Compound, Symmetry, Case, Theory, Volume [Å³/atom], observed
Ga5AlSb6, P3m1, at 4.5 GPa, MACE-MPA-0 (machine-learned potential), 27.7, -
stannite CZGeSe, I-42m, at 4 GPa, LDA, 20.5, Cu2ZnGeSe4 (I-42m) at ambient pressure: volume 21.73 Å³/atom (diffraction)
CuAlCr2S6, R3, -, LDA, 15.9, -
gamma-silver monoiodide, -, starting from the zincblende phase, GFN1-xTB (tight binding), 36.0, volume 34.31 Å³/atom (diffraction)